* Hf2ZnN [P63/mmc]: GGA-PBEsol cell volume per atom 15.3 Å³/atom
* RbKZn2P2 [P-3m1]: r²SCAN cell volume per atom 25.1 Å³/atom
* anti-B-sesquioxide-type Mg3N2 [C2/m]: r2SCAN+D4 cell volume per atom 11.4 Å³/atom
* CsAuS3 [C2/c]: PET-OMat-S (machine-learned potential) cell volume per atom 33.0 Å³/atom
* Mo3S5Te [P3m1]: rVV10 cell volume per atom 19.6 Å³/atom
* In2GeSTe2 [P3m1]: SevenNet-0 (machine-learned potential) cell volume per atom 28.5 Å³/atom
* CdInAlTe4 [I-4]: HSE cell volume per atom 35.0 Å³/atom
* Ca3Cu2Zn2P4 [P-3m1]: r2SCAN+SOC cell volume per atom 18.6 Å³/atom; vs experiment: volume 18.71 Å³/atom (diffraction)
* TiNiGa [I4mm]: HSE cell volume per atom 13.6 Å³/atom; vs experiment: TiNiGa (P-62m): volume 14.08 Å³/atom (diffraction)
* Rb2CaPbO4 [P2/m]: GGA-PBEsol cell volume per atom 16.6 Å³/atom
* CsLiPtF6 [P312]: GGA-PBEsol cell volume per atom 17.8 Å³/atom
* InAl2N3 [I-4m2]: GGA-PBEsol cell volume per atom 12.0 Å³/atom
* MnCo2Al [Fm-3m], -1.2% biaxial strain in the (111) plane: r²SCAN cell volume per atom 11.1 Å³/atom
* CaGe2Al2 [P4/nmm]: BEEF-vdW cell volume per atom 21.6 Å³/atom; vs experiment: CaGe2Al2 (P-3m1): volume 21.68 Å³/atom (293 K, diffraction)
* Al4GeSb2Te [I-42m]: MS0 cell volume per atom 28.3 Å³/atom
* GaAlB2Sb4 [Amm2]: PET-OMAD-S (machine-learned potential) cell volume per atom 22.9 Å³/atom